At the r2SCAN+rVV10 level, SiS2-type BeBr₂ shows a calculated largest energy gap near the Fermi level of 5.869 eV and a calculated highest occupied to lowest unoccupied eigenvalue gap of 5.869 eV.
Experiment gives SnSSe (alloy, P-3m1) a band gap of 1.59 eV (nanostructure, diffuse reflectance). According to PBE+D3(BJ), SnSSe (Cm, No. 8) (remark: doubtful) has a calculated largest energy gap near the Fermi level of 0.759 eV and a calculated highest occupied to lowest unoccupied eigenvalue gap of 0.759 eV.
At the DFT-PBE level, the point defect Si_Ge× in Si₂GeO₆ (C2, No. 5) (36-atom cell) shows a calculated largest energy gap near the Fermi level of 4.710 eV and a calculated highest occupied to lowest unoccupied eigenvalue gap of 4.710 eV.
At the SCAN level, the point defect Ga_Ge in GeSi₂N₄ (Cc, No. 9) (1 in 4) shows a calculated largest energy gap near the Fermi level of 4.006 eV and a calculated highest occupied to lowest unoccupied eigenvalue gap of 0.000 eV.
According to HSE06@PBE, the point defect V_S× (site 4 of 5) in CdMg₄S₅ (Cm, No. 8) (30-atom cell) has a calculated largest energy gap near the Fermi level of 2.994 eV and a calculated highest occupied to lowest unoccupied eigenvalue gap of 2.994 eV.
According to HSE06@PBE, the point defect V_O× (site 2 of 4) in Hf₂SnSiO₈ (Cmm2, No. 35) (24-atom cell) has a calculated largest energy gap near the Fermi level of 3.751 eV and a calculated highest occupied to lowest unoccupied eigenvalue gap of 3.751 eV.
According to optB86b-vdW, the point defect V_Sn× in TiSnS₄ (P3̄m1, No. 164) (24-atom cell) has a calculated largest energy gap near the Fermi level of 0.323 eV and a calculated highest occupied to lowest unoccupied eigenvalue gap of 0.323 eV.
As measured, MgCr2O4 (Fd-3m) has an optical gap of 1.95 eV (nanostructure, diffuse reflectance). According to B3LYP, the point defect Mn_Cr in MgCr₂O₄ (Fd3̄m, No. 227) (25% Mn) (remark: not the ground state) has a calculated largest energy gap near the Fermi level of 2.408 eV, a calculated highest occupied to lowest unoccupied eigenvalue gap of 2.408 eV, a total magnetic moment per cell of 13 μ_B and a largest atomic spin magnetic moment of 3.718 μ_B.
At the rev-vdW-DF2 level, W2Mo2S3Se5 (P3m1) shows a calculated largest energy gap near the Fermi level of 0.525 eV and a calculated highest occupied to lowest unoccupied eigenvalue gap of 0.525 eV.
At the PBE0@PBE level, the point defect Se_Cl (next to 2 Zn) in MgZnCl₄ (P4̄m2, No. 115) (12.5% Se) (remark: doubtful) shows a calculated largest energy gap near the Fermi level of 2.799 eV.
According to DFT (LDA), the point defect V_Ga× (site 3 of 3) in Ga₇P₄As₃ (R3, No. 146) (42-atom cell) has a calculated largest energy gap near the Fermi level of 0.878 eV and a calculated highest occupied to lowest unoccupied eigenvalue gap of 0.000 eV.
As measured, undoped Mg3Sb2 (P-3m1) has a band gap of 0.82 eV (0 K). At the DFT (r2SCAN) level, the point defect V_Mg× (6-fold site) in trigonal Mg₃Sb₂ (45-atom cell) shows a calculated largest energy gap near the Fermi level of 0.544 eV and a calculated highest occupied to lowest unoccupied eigenvalue gap of 0.000 eV.
According to DFT-PBEsol, Si₆C₅Ge (R3, No. 146) has a calculated largest energy gap near the Fermi level of 1.388 eV and a calculated highest occupied to lowest unoccupied eigenvalue gap of 1.388 eV.
At the HSE06@PBE level, the point defect Oᵢ× in Ga₃PO₇ (R3m, No. 160) (33-atom cell) shows a calculated largest energy gap near the Fermi level of 4.347 eV and a calculated highest occupied to lowest unoccupied eigenvalue gap of 4.347 eV.
As measured, SnS (Pnma) has a band gap of 1.16 eV (orthorhombic (GeS-type, Pnma), single crystal, 20 K, x-polarised optical absorption). At the DFT (LDA) level, α-SnS (Pnma, No. 62) (remark: doubtful) shows a calculated largest energy gap near the Fermi level of 0.840 eV and a calculated highest occupied to lowest unoccupied eigenvalue gap of 0.840 eV.
At the DFT-PBEsol level, the point defect Al_Zn in CdZnTe₂ (P3m1, No. 156) (under +1.5% of biaxial strain in the (0001) plane, 1 in 9) shows a calculated largest energy gap near the Fermi level of 0.649 eV and a calculated highest occupied to lowest unoccupied eigenvalue gap of 0.000 eV.